Calculated properties

## Na2ZnSnSe4 [I-42m, #121]
a learned potential, harmonic, on a structure that the potential relaxed and DFT didn't results
lowest zone-center optical phonon frequency (MLIP, imaginary shown as negative): 65 cm⁻¹
ML-potential frequency of the top Gamma-point phonon excluding the LO shift: 266 cm⁻¹
lowest phonon frequency at cell-doubling wavevectors from a machine-learning potential (negative if imaginary): 39 cm⁻¹
most negative phonon frequency (MLIP, 0 if no imaginary modes): 0 cm⁻¹
highest phonon wavenumber calculated with a machine-learning force field: 275 cm⁻¹
first moment of the normalised phonon DOS from a machine-learned potential: 130 cm⁻¹

## Y2ScS3 [P63/mmc, #194]
DFT-r2SCAN results
r.m.s. velocity on the Fermi surface: 4.90 10⁵ m/s
a-axis plasma energy ħω_p: 3.86 eV
plasma frequency along the b axis: 3.86 eV
plasma energy along the c direction: 4.42 eV

## Ba2CaAl2O6 [R-3m, #166], temperature: 600
DFT-r2SCAN results
highest principal lattice thermal conductivity (LTC) at 600 K from an r2SCAN phonon BTE calculation: 1.30 W/m·K
mean κ_lat at 600 K with no phonon–isotope scattering (r2SCAN phonon BTE): 1.23 W/m·K
r2SCAN BTE 4ph share of heat-carrying phonon scattering at T = 600 K: 20.0 %
Λ_50 at 600 K (phonon BTE, r2SCAN): 12.3 nm
κ_ph,a (600 K, r2SCAN BTE): 1.30 W/m·K
b-axis lattice thermal conductivity at 600 K from the Boltzmann transport equation with r2SCAN: 1.30 W/m·K

## Sc4Zr2Tc3Al3 [P-3m1, #164], (01-12) surface
DFT-r2SCAN results
work function φ: 3.7 eV

## Fe3Al2B2 [Cmmm, #65]
DFT-r2SCAN results
G-modulus: 123 GPa
Young's modulus (Y): 298 GPa

## K3BiTe3 [P213, #198]
r2SCAN+rVV10 results
atomic volume: 39 Å3/atom
expt.: volume = 39.82 Å³/atom (diffraction)

## BeCd2ZnAs8 [P-1], (010) surface
r2SCAN+rVV10 results
γ_surf: 0.7 J/m2

## MoReO6 [Fm-3m, #225]
r2SCAN+U results
density ρ: 5.87 g/cm³
decomposition energy (negative if stable): 26 meV atom⁻¹
electronic DOS g(E_F): 0.16 per eV per atom

## KNbO2 [P63/mmc, #194], (0001) surface
DFT-r2SCAN results
γ_surf: 0.5 J/m2

## Sr7Ag3 [P63mc, #186]
DFT-r2SCAN results
atomic volume: 41 Å3/atom

## Ca7LaPt2 [C2/m, #12]
DFT-r2SCAN results
enthalpy of formation: -0.5 eV/atom

## Ce2CdN2Se2 [P42/nmc, #137]
DFT-r2SCAN results
magnetic moment per atom: 0.0 μB/atom